Calculated properties

We ran r2SCAN+rVV10 on a Lu$_2$HgS$_4$(100) slab [Fd$\bar{3}$m, #227] (another termination) (remark: may be polar) and found that its surface energy is 0.81 J/m². When lead tellurite [I4mm, #107] is calculated with DFT-HSE06, the calculated band gap is 2.83 eV. When a Ba$_2$As(10$\bar{1}$2) slab [P$\bar{3}$m1, #164] is calculated with DFT-PBE, the work function is 2.28 eV. When ReO(PO4) [P4/n] is calculated with DFT-r2SCAN, the density is 6.00 g/cm³ and the cohesive energy is 5.45 eV/atom. We ran a learned potential, on a structure that the potential relaxed and DFT didn't on Hf5Pt15Au4 [P-62m] and found that its volume by a learned potential, on a structure that it relaxed and DFT didn't is 15.99 Å³ per atom, its formation energy by a learned potential, on a structure that it relaxed and DFT didn't is -0.831 eV per atom and its energy above rivals by a learned potential, on a structure that it relaxed and DFT didn't is 85 meV per atom. When ThSiN [R$\bar{3}$m, #166] is calculated with r2SCAN+D4, the energy of formation is -1.35 eV per atom. We ran VASP (PBE) on the WC/2.6 nm HfO$_2$/0.5 nm SiO$_2$ gate stack with 2 C in the O layer and found that its threshold voltage is 0.306 V, its log10 of the gate leakage is -6.42 A/cm², its channel charge is 6.09 10¹²/cm² and its effective work function is 4.51 eV. We ran r2SCAN+rVV10 on elpasolite Cs2LiLaCl6 [Fm-3m] and found that its net moment is 0.00 μB per atom. We ran r2SCAN+rVV10 on Ca3SbN [Pm-3m] and found that its energy of formation is -1.33 eV per atom. When La$_2$TeI$_2$ [R$\bar{3}$m, #166] is calculated with rev-vdW-DF2, the volume is 38.2 Å³ per atom. When Zn$_2$As$_2$S [P222$_1$, #17] is calculated with DFT-HSE06, the calculated band gap is 1.61 eV. When hafnium silicon selenide [P4/nmm, #129] is calculated with DFT-PBE, the volume is 18.5 Å³ per atom. Measurements on it find a volume of 18.27 Å³/atom (diffraction). We ran DFT-r2SCAN on a KLa$_5$H$_5$S$_4$(01$\bar{1}$8) slab [R3m, #160] and found that its surface energy is 0.61 J/m². We ran r2SCAN+rVV10 on the (101) surface of Th2SbN2 [I4/mmm] and found that its surface energy is 1.08 J/m². We ran DFT-r2SCAN on Al2BAs2O8(AsO4) [C2] and found that its calculated least direct gap is 4.99 eV. When ZrCuSi$_2$ [P4/nmm, #129] is calculated with DFT-r2SCAN, the density is 5.66 g/cm³, the energy above competing phases is 23 meV/atom, the cohesive energy is 5.27 eV/atom and the states at Fermi level is 0.36 per eV per atom. We ran r2SCAN+rVV10 on NaCaSb [F$\bar{4}$3m, #216] and found that its net moment is 0.00 μB per atom. When BaGd$_3$Pt$_4$ [Pmmn, #59] is calculated with BEEF-vdW (remark: the magnetic order is undecided), the net moment is 2.68 μB per atom. We ran DFT-r2SCAN on Rh$_6$Ir$_3$Au [P4/mmm, #123] and found that its net moment is 0.00 μB per atom. We ran DFT-r2SCAN on a RaNiSi(103) slab [Pnma, #62] (treated as non-magnetic) and found that its surface energy is 0.72 J/m². When the Pt/Co$_3$/Ag$_1$ stack under −2.4% strain is calculated with spin-polarised PBEsol, the work function is 4.65 eV. We ran r2SCAN+rVV10 on Li2PbO3 [C2/c] and found that its net moment is 0.00 μB per atom. When ScSbO4 [P2/c] is calculated with DFT-r2SCAN, the volume is 11.7 Å³ per atom. We ran DFT-r2SCAN on NbIr$_3$ [Pm$\bar{3}$m, #221] and found that its volume is 14.8 Å³ per atom. When it is measured, the volume is 14.72 Å³/atom (diffraction). When TiP2 [Cmc21] is calculated with DFT-r2SCAN, the energy of formation is -0.77 eV per atom. We ran DFT-r2SCAN on a PrIrGe(001) slab [P4/nmm, #129] and found that its work function is 2.35 eV. When Au/Pd(100) (T = 490 K, F = 100 ML/s) is calculated with VASP (PBE), the terrace barrier is 0.601 eV, the descent barrier is 0.497 eV, the log10 of the islands per cm² is 12.75, the seed left bare at 1 ML is 3.80 % and the atoms swapped into the seed is 0.4 %. We ran HSE06 defect energies in mass action on cadmium-doped GaSe with a dopant concentration of 10^17 cm⁻³, grown at 700 °C and anion share 1 and found that its log10 of the holes per cm³ is 15.79, its log10 of the compensating charge per cm³ is 13.85 and its supersaturation is 0.188 eV. When CrTi6S8 [Pm] is calculated with DFT-r2SCAN (remark: the magnetic order is undecided), the largest atomic moment is 3.24 μB, the magnetisation is 0.01 T, the size of the spin polarisation at Fermi level is 19 % and the lead of parallel spins over the best other order is 4 meV per magnetic atom. When Rb$_2$CaMgCl$_6$ [I4/m, #87] (gap: HSE06, wavelength: 589, thickness: 500) is calculated with r2SCAN with independent particles and HSE06's gap, at long wavelengths, the long-wave refractive index by independent particles is 1.66 and the long-wave birefringence by independent particles is 0.003. When an YTiSi(001) slab [P4/nmm, #129] is calculated with DFT-PBE, the work function is 2.85 eV. We ran DFT-r2SCAN on copper aluminum ditelluride [P$\bar{4}$m2, #115] and found that its energy of formation is -0.42 eV per atom.